Simulation summary

| crystal | space group | method | volume [Å³/atom] | experiment |
|---|---|---|---|---|
| CuSO4·5H2O | P-1 | BEEF-vdW | 9 | volume = 8.72 Å³/atom (diffraction) |